First-principles data

formula, space group, system, method, remark, result, observed
Cu2TiSeTe2, Cmc2_1, under uniaxial strain of -1% in the [010] direction, r²SCAN, -, volume 21.4 Å3/atom, -
C13H10N4Se5, C2, -, LDA, doubtful: it includes the strain energy of another functional's geometry, formation energy from the elements 0.15 eV per atom, -
ordered Ba0.5Sr0.5O2, C2/m, -, SevenNet-0 (machine-learned potential), -, VRH shear modulus G 23.53 GPa; Young's modulus (Voigt–Reuss–Hill average) 61.81 GPa; Poisson's ratio (Voigt–Reuss–Hill average) 0.313; polycrystalline longitudinal sound velocity 4.208 km/s; polycrystalline shear wave velocity 2.194 km/s; Debye characteristic temperature from elastic data 287.9 K, -
Co2Ag3Al3, P4/mmm, -, r²SCAN, doubtful, volume 14.5 Å3/atom, -
ordered CsMg0.5Cd0.5Sb0.75As0.25, Fmm2, at p = 2 GPa, r²SCAN, -, unit-cell parameter a 9.505 Å; unit cell dimension b 9.541 Å; lattice parameter c 17.39 Å; density ρ 5.246 g/cc; average nearest-neighbor distance 3.108 Å; minimum first-shell distance around Sb 2.897 Å, -
TiVIr6, P-6m2, at p = 20 GPa, HSEsol, -, theoretical bandgap energy 0.00 eV, -
Cu2ScAlO4, R-3m, -, GGA-PBEsol, -, formation energy from the elements -2.23 eV per atom, -
Fe3Co, Cmmm, -, LDA, -, net magnetic moment μ 2.21 μB/atom, "Fe0.75Co0.25 (alloy, Im-3m): saturation moment per atom 2.45 μB (magnetization)"